Simulation summary

According to PBEsol, ZrGeO4 (I4_1/amd) (constrained to the UGeO4 lattice) has a calculated lowest direct band-gap energy E_dir of 3.364 eV.
At the HSE06 level, V2Sr3O8 (C2) ((001) in-plane biaxial strain of -0.8%) shows a calculated lowest direct band-gap energy E_dir of 5.440 eV. In experiments on unstrained V2Sr3O8 (R-3m), the band gap is 3.45 eV (powder, 295 K, UV-visible diffuse reflectance).
At the PBEsol level, Mo4ZrHfO16 (Pm) (+1.6% equibiaxial strain in (001), other strain components zero) shows a calculated lowest direct band-gap energy E_dir of 3.415 eV.
At the HSE06+D3 level, GaBr2I (C2/m) (constrained to the ScBr2I lattice) shows a calculated lowest direct band-gap energy E_dir of 2.875 eV, a Voigt–Reuss–Hill shear modulus of 4.91 GPa, a Young's modulus (Voigt–Reuss–Hill average) of 12.35 GPa and a ν (Hill average) of 0.258.
According to GLLB-SC, InAl5As3P3 (P3m1) (-1.5% uniaxial strain along [11-20]) has a calculated lowest direct band-gap energy E_dir of 1.980 eV.
At the HSE12s level, AlGaNb2O8 (Cm) (+1% uniaxial strain along [001]) shows a calculated lowest direct band-gap energy E_dir of 5.612 eV.
At the PBE0 level, Sn2H2Cl4 (P2_1/c) ((001) in-plane biaxial strain of +1%) shows a calculated lowest direct band-gap energy E_dir of 5.094 eV.
At the HSE06@PBE level, Zr3HfO8 (P1) ((001) in-plane biaxial strain of -0.75%) shows a calculated lowest direct band-gap energy E_dir of 6.110 eV.
According to M05, ZnCd5STe5 (Pmm2) has a calculated lowest direct band-gap energy E_dir of 2.389 eV and a median optical transition energy of 6.194 eV.
According to HSE06@PBE, Ba2SbTaO6 (R-3) (6 GPa) has a calculated lowest direct band-gap energy E_dir of 2.618 eV.
According to PBEsol, AgBaN (C2/c) (uniaxial [010] strain of +2.4%) has a calculated lowest direct band-gap energy E_dir of 0.334 eV.
At the HSE06 level, hexagonal Al4SiC4 shows a calculated lowest direct band-gap energy E_dir of 2.712 eV and a direction-averaged hole mass m_h (harmonic mean) of 1.013 mₑ. In experiments on it, the smallest direct gap is 3.2 eV (hexagonal wurtzite-type Al4SiC4, phase modulated spectroscopic ellipsometry).
According to HSE06, double perovskite Cs2AgAsCl6 (Fm-3m) (on the lattice of Cs2AgSbCl6) has a calculated lowest direct band-gap energy E_dir of 3.264 eV.
At the DSH level, trirutile Ta2MgO6 ((001) in-plane biaxial strain of -3%) shows a calculated lowest direct band-gap energy E_dir of 5.661 eV. As measured, unstrained Ta2MgO6 (P42/mnm) has a band gap of 4.28 eV (absorption edge in optical transmission).
At the HSE06+D3 level, SbAs3Se6 (P2_1/m) (uniaxial [100] strain of +0.8%) shows a calculated lowest direct band-gap energy E_dir of 1.164 eV, a total energy per atom referenced to zero strain of 0.111 meV per atom and a σ_uniaxial (tensile > 0) of 0.183 GPa.
According to r2SCAN+rVV10, C5FeS5 (C2/c) has a calculated lowest direct band-gap energy E_dir of 2.238 eV.
At the rev-vdW-DF2 level, Ga7AlTeSe7 (P3m1) (+1% uniaxial strain along [1-100]) shows a calculated lowest direct band-gap energy E_dir of 0.428 eV.
According to LDA, AuCuCs2Cl2Br4 (I4/mmm) (-3% strain along the [100] axis, no transverse cell relaxation) has a calculated lowest direct band-gap energy E_dir of 0.791 eV.
At the mBJ level, Ta3N5 (Cmcm) (-3% uniaxial strain along [100]) shows a calculated lowest direct band-gap energy E_dir of 2.457 eV.
According to HSE06, Ge4Sn2Te3Se3 (C2/m) has a calculated lowest direct band-gap energy E_dir of 0.450 eV.
According to HSE06@PBE, YRbS2 (R-3m) (strained +2.4% in shear between [11-20] and [0001]) has a calculated lowest direct band-gap energy E_dir of 4.072 eV.
According to r2SCANh, CF4 (Cmc2_1) (1 GPa) has a calculated lowest direct band-gap energy E_dir of 11.63 eV.
At the HSE06 level, CuInSn2O6 (R3) (remark: doubtful) shows a calculated lowest direct band-gap energy E_dir of 0.421 eV.
At the B3LYP level, HfSe2 (Pnma) shows a calculated lowest direct band-gap energy E_dir of 1.332 eV. Experiment gives HfSe2 (1T, P-3m1) a smallest direct gap of 2.02 eV (reflectivity).
According to DD-PBE0, C3H7PO2 (P-1) (at 3 GPa) has a calculated lowest direct band-gap energy E_dir of 6.903 eV.
At the TASK level, ZnHg2MgTe4 (Pmm2) shows a calculated lowest direct band-gap energy E_dir of 1.327 eV.
According to WC, TaNaO3 (Pm-3m) (constrained to the NaUO3 lattice) has a calculated lowest direct band-gap energy E_dir of 2.473 eV. In the lab, unstrained TaNaO3 (perovskite, Pnma) shows a band gap of 4.0 eV (approximate).
At the evGW@r2SCAN level, Sr3Sb2O8 (R-3m) (+2% biaxial strain in the (0001) plane, other dimensions held) shows a calculated lowest direct band-gap energy E_dir of 5.658 eV.
According to mBEEF, Al5InP3Sb3 (P3m1) ((0001) in-plane biaxial strain of -0.8%) has a calculated lowest direct band-gap energy E_dir of 0.169 eV.
At the GLLB-SC level, C2N4O4S3 (C2/c) (4.5 GPa) shows a calculated lowest direct band-gap energy E_dir of 2.305 eV.
At the GW (G₀W₀@PBE) level, AlBaGeH (P3m1) (uniaxial [0001] strain of +1.5%) shows a calculated lowest direct band-gap energy E_dir of 1.561 eV.
At the evGW0@r2SCAN level, C3H6MoN2O6 (P21/m) (at 1.5 GPa) shows a calculated lowest direct band-gap energy E_dir of 5.986 eV.